1. trigonal GaNi$_4$SbZr$_2$ (P-3m1, trigonal), under uniaxial strain of -1% in the [1-100] direction: DFT (PBEsol) mean atomic volume 14.8 Å³/atom
2. tetragonal germania (I4/m, tetragonal): rigid-ion Morse (force field) mean atomic volume 11.6 Å³/atom; vs measured: GeO2 (P42/mnm): volume = 9.23 Å³/atom (diffraction)
3. MoNi4 (I4/m), +1.5% uniaxial strain along [110]: DFT (PBEsol) mean atomic volume 11.3 Å³/atom; vs measured: unstrained MoNi4 (I4/m): volume = 11.66 Å³/atom (diffraction)
4. K2PdSe2 (Immm): PET-OMAD-S (machine-learned potential) mean atomic volume 26.3 Å³/atom
5. cubic strontium nitride chloride (Fd-3m, cubic): SevenNet-l3i5+D3(BJ) (machine-learned potential) mean atomic volume 22.7 Å³/atom; vs measured: Sr2NCl (R-3m): volume = 22.81 Å³/atom (diffraction)
6. orthorhombic MgSe$_4$Sn$_2$Sr (Cmmm, orthorhombic), +1.5% biaxial strain parallel to (100): DFT (PBEsol) mean atomic volume 26.2 Å³/atom
7. rhombohedral Li$_7$O$_6$Ta (R3, rhombohedral): vdW-DF-C09 mean atomic volume 9.4 Å³/atom
8. hexagonal GaMgZn (P6$_3$/mmc, hexagonal): HSEsol mean atomic volume 17.3 Å³/atom
9. tetragonal AgAlKS$_4$Tl (I-4, tetragonal): DFT (PBEsol) mean atomic volume 25.6 Å³/atom
10. orthorhombic Mg$_3$MoN$_3$ (Cmcm, orthorhombic), -0.8% biaxial strain parallel to (001): r2SCAN-L mean atomic volume 11.3 Å³/atom
11. cubic CuPd$_7$ (Fm-3m, cubic): EAM (force field) mean atomic volume 14.4 Å³/atom
12. hexagonal C$_2$GaGeHf$_4$ (P-6m2, hexagonal): PET-MAD-S 1.6 (machine-learned potential) mean atomic volume 16.0 Å³/atom
13. NbWRu2Ni4Si10 (C2), at 1.5 GPa: SevenNet-0 (machine-learned potential) mean atomic volume 14.2 Å³/atom
14. orthorhombic Au$_2$V (Cmcm, orthorhombic), +2.4% biaxial strain parallel to (010): MACE-MPA-0 (machine-learned potential) mean atomic volume 17.3 Å³/atom; vs measured: unstrained Au2V (Cmcm): volume = 15.93 Å³/atom (diffraction)
15. Cu2TeSe6 (P-31m): r2SCAN meta-GGA mean atomic volume 20.8 Å³/atom
16. fcc iron (Fm-3m, cubic), under uniaxial strain of -1% in the [110] direction: AM05 mean atomic volume 11.4 Å³/atom; vs measured: unstrained Fe (Fm-3m): volume = 11.58 Å³/atom (diffraction)
17. monoclinic Al$_5$As$_2$BNP$_3$ (Pm, monoclinic): PET-OMAD-S (machine-learned potential) mean atomic volume 17.5 Å³/atom
18. rhombohedral HgS$_2$Se$_3$Zn$_4$ (R3m, rhombohedral): DFT (PBEsol) mean atomic volume 22.3 Å³/atom
19. orthorhombic Fe$_7$Pt (Cmmm, orthorhombic), +1% biaxial strain parallel to (010): DFT (PBEsol) mean atomic volume 11.9 Å³/atom
20. rhombohedral C$_2$Cr$_2$N$_3$Zr$_3$ (R3m, rhombohedral): DFT (PBEsol) mean atomic volume 10.8 Å³/atom
21. tetragonal AgAu$_2$Sc$_3$ (P4/mmm, tetragonal): mBEEF mean atomic volume 19.5 Å³/atom
22. ZrFePt4 (F-43m): GAM mean atomic volume 17.2 Å³/atom
23. orthorhombic FeGe$_2$Lu (Cmcm, orthorhombic): r2SCAN+rVV10 mean atomic volume 17.0 Å³/atom
24. tetragonal CoIrSi$_2$Ta$_2$ (P-4m2, tetragonal): r2SCAN meta-GGA mean atomic volume 16.0 Å³/atom